First-principles data

We ran DFT-r2SCAN on PbLaO2Cl in P21/m and found that its theoretical band gap is 3.62 eV.
When Fe3CuAl4 in No. 123 is calculated with DFT-r2SCAN, the theoretical band gap is 0.00 eV.
When Bi2PdO5 in No. 62 is calculated with DFT-HSE06, the theoretical band gap is 1.00 eV.
When CsCe2AgS5 in No. 140 is calculated with DFT-HSE06, the theoretical band gap is 1.08 eV.
We ran r²SCAN+rVV10 on Na2TlInI6 in No. 146 and found that its theoretical band gap is 1.79 eV.
We ran DFT-r2SCAN on AgIrO4 in P-1 and found that its theoretical band gap is 0.00 eV.
We ran DFT-r2SCAN on AgCu2TeO6 in No. 15 and found that its theoretical band gap is 0.45 eV.
When PbRuTeO6 in No. 149 is calculated with DFT-HSE06, the theoretical band gap is 1.99 eV.
We ran r²SCAN+U on Li2CePuF8 in I-4 and found that its theoretical band gap is 1.71 eV.
When Er3NiSi3 in C2/m is calculated with DFT-r2SCAN (remark: 4f levels left out), the theoretical band gap is 0.00 eV.
We ran DFT-HSE06 on Cs2MnZr3O8 in No. 160 and found that its theoretical band gap is 3.97 eV.
When Zr2Ni2Zn in P4/mbm is calculated with DFT-r2SCAN, the theoretical band gap is 0.00 eV.
When orthorhombic-I HfO2 in No. 61 is calculated with DFT-HSE06, the theoretical band gap is 5.97 eV. In experiments on HfO2 (amorphous), the band gap is 5.7 eV (electron energy loss spectroscopy).
When ZnGa2Te2S2 in No. 5 is calculated with DFT-HSE06, the theoretical band gap is 1.77 eV.
We ran DFT-HSE06 on Zr3Te2S4 in No. 156 and found that its theoretical band gap is 0.00 eV.
We ran DFT-r2SCAN on HoNiSb in F-43m (remark: 4f levels left out) and found that its theoretical band gap is 0.40 eV. As measured, HoNiSb (F-43m) has a band gap of 0.15 eV (thermal activation gap).
We ran DFT-HSE06 on Pd3Pt2Au4 in No. 12 and found that its theoretical band gap is 0.00 eV.
When CsAcSnSe3 in No. 11 is calculated with r²SCAN+rVV10, the theoretical band gap is 1.21 eV.
When RhIrO4 in No. 65 is calculated with DFT-r2SCAN, the theoretical band gap is 0.00 eV.
When BiAuO2 in No. 194 is calculated with DFT-HSE06, the theoretical band gap is 1.44 eV.
We ran DFT-HSE06 on C12H14FeN4O6 in No. 2 and found that its theoretical band gap is 1.78 eV.
When MgPd4Te in Amm2 is calculated with DFT-HSE06, the theoretical band gap is 0.00 eV.
When Cs4AsF in C2/c is calculated with DFT-HSE06, the theoretical band gap is 0.41 eV.
We ran GW (G0W0@r²SCAN) on CdZn4Te4S in No. 44 and found that its theoretical band gap is 2.24 eV.
When RuP3O9 in No. 15 is calculated with DFT-HSE06, the theoretical band gap is 2.56 eV.
When HfTiRh6 in No. 123 is calculated with DFT-r2SCAN, the theoretical band gap is 0.00 eV.
When Nb(O2)F5 in No. 44 is calculated with r²SCAN+rVV10, the theoretical band gap is 2.85 eV.
We ran DFT-HSE06 on Li3NpHf2S6 in C2/m and found that its theoretical band gap is 0.00 eV.
When Sr5Ca4Mg2 in Pbam is calculated with DFT-r2SCAN, the theoretical band gap is 0.00 eV.
We ran DFT-r2SCAN on AgAu5Zn8 in No. 82 and found that its theoretical band gap is 0.00 eV.
We ran r²SCAN+rVV10 on IO2 in No. 14 and found that its theoretical band gap is 1.78 eV.
We ran DFT-r2SCAN on La2Zn4GaAl3 in No. 115 and found that its theoretical band gap is 0.00 eV.